Computed values

Ti5Mn3N (P4/mmm) by r²SCAN => mean atomic volume 13 Å3/atom
ZrV2O7 (P63/mmc) by r2SCAN+U => mean atomic volume 20 Å3/atom
Er2Mo2C3 (C2/m) by r²SCAN => mean atomic volume 14 Å3/atom; vs experiment: volume = 14.35 Å³/atom (diffraction)
Cs2TiVCl6 (P-3m1, #164) by r2SCAN+U => mean atomic volume 29 Å3/atom
LiFePd6 (Fm-3m, #225) by GGA-PBE => mean atomic volume 15 Å3/atom
DyPt2Ga (Pnma, #62) by GGA-PBE => mean atomic volume 18 Å3/atom
EuPdSi (P2_13, #198) by r²SCAN => mean atomic volume 22 Å3/atom
LaAg2BS4 (I-42m, #121) by r²SCAN => mean atomic volume 19 Å3/atom
ScB2C (Pbam, #55) by GGA-PBE => mean atomic volume 9 Å3/atom
SrMn3CuAs3 (Pmm2, #25) by r²SCAN => mean atomic volume 20 Å3/atom
TaRu2B (Fm-3m, #225) by r²SCAN => mean atomic volume 13 Å3/atom
wolframite-type ScTaO4 (P2/c) by r²SCAN => mean atomic volume 12 Å3/atom
NdBi2O4Br (P4/mmm, #123) by GGA-PBE => mean atomic volume 19 Å3/atom; vs experiment: volume = 17.78 Å³/atom (diffraction)
BaPt4Se6 (C2/m) by r²SCAN => mean atomic volume 25 Å3/atom
AgBeP (P4/nmm, #129) by r2SCAN+rVV10 => mean atomic volume 14 Å3/atom
SrLu2O2F4 (Pm, #6) by r2SCAN+rVV10 => mean atomic volume 12 Å3/atom
BaSb2O4 (Pccn, #56) by r2SCAN+rVV10 => mean atomic volume 18 Å3/atom
demicheleite-(Cl) (bismuth sulfochloride) by r2SCAN+D4 => mean atomic volume 26 Å3/atom; vs experiment: volume = 25.79 Å³/atom (diffraction)
barite-type barium selenate by HSE => mean atomic volume 16 Å3/atom; vs experiment: volume = 15.63 Å³/atom (293 K, diffraction)
BaCuAs (P6_3/mmc, #194) by r2SCAN+rVV10 => mean atomic volume 25 Å3/atom
GdZnPO (R-3m, #166) by r2SCAN+rVV10 => mean atomic volume 17 Å3/atom
Fr2CoO3 (Cmcm, #63) by r2SCAN+U => mean atomic volume 24 Å3/atom
FeOsO4 (P2/c, #13) by r²SCAN => mean atomic volume 10 Å3/atom
LiMnFeF6 (R3) by HSE => mean atomic volume 12 Å3/atom